Relaxed structures from a DFT study of SiGe (F-43m) with Mg on 3.12% of the Ge sites (7.3×10²⁰ cm⁻³); ordered alloy, periodic array of neutral dopants, at the undoped r2SCAN lattice

They can include metastable forms, forms that only their symmetry keeps from distorting, and reference structures, such as a clean host or a free molecule. Many lattices were held, and may come from another functional.

A doped cell (31 Ge, 1 Mg and 32 Si atoms, net moment 0.8 μB), relaxed in r2SCAN on the undoped crystal's lattice:
64
Lattice="11.0936 0 0 0 11.0936 0 0 0 11.0936" pbc="T T T"
Mg 0.002 0 0
Ge 5.552 0.005 0.004
Ge 2.791 2.791 0.008
Ge 5.552 5.549 0.004
Ge 0.005 5.552 0.004
Ge 8.305 8.304 0.008
Si 6.941 1.388 1.388
Si 4.176 4.174 1.387
Si 9.712 4.159 1.385
Si 1.388 6.941 1.388
Si 6.923 6.923 1.391
Si 4.16 9.712 1.385
Si 1.463 1.463 1.462
Si 9.633 9.633 1.462
Ge 2.791 0.008 2.791
Ge 0.009 2.79 2.791
Ge 5.547 2.771 2.772
Ge 2.773 5.546 2.772
Ge 8.325 5.548 2.772
Ge 5.548 8.324 2.772
Ge 11.087 8.306 2.792
Ge 8.307 11.086 2.793
Si 4.175 1.387 4.175
Si 9.712 1.385 4.16
Si 1.389 4.173 4.174
Si 6.936 4.16 4.159
Si 4.16 6.935 4.16
Si 9.709 6.92 4.176
Si 1.386 9.711 4.159
Si 6.922 9.707 4.175
Ge 2.772 2.772 5.548
Ge 8.325 2.773 5.548
Ge 5.552 5.55 5.55
Ge 2.773 8.324 5.548
Ge 8.325 8.324 5.547
Ge 0.005 0.004 5.552
Ge 5.552 0.003 5.551
Ge 0.006 5.55 5.55
Si 1.388 1.388 6.941
Si 6.924 1.39 6.924
Si 4.161 4.16 6.935
Si 9.709 4.175 6.921
Si 1.391 6.923 6.924
Si 6.939 6.938 6.938
Si 4.175 9.708 6.921
Si 9.711 9.71 6.937
Ge 8.306 0.008 8.305
Ge 5.548 2.772 8.324
Ge 11.087 2.792 8.307
Ge 2.773 5.547 8.324
Ge 8.325 5.547 8.324
Ge 0.008 8.305 8.305
Ge 5.547 8.324 8.324
Ge 2.792 11.086 8.307
Si 9.633 1.462 9.634
Si 1.462 9.632 9.634
Si 4.16 1.386 9.711
Si 1.386 4.159 9.711
Si 6.922 4.174 9.708
Si 4.176 6.92 9.709
Si 9.711 6.937 9.71
Si 6.937 9.71 9.711
Ge 8.307 2.791 11.087
Ge 2.793 8.306 11.087
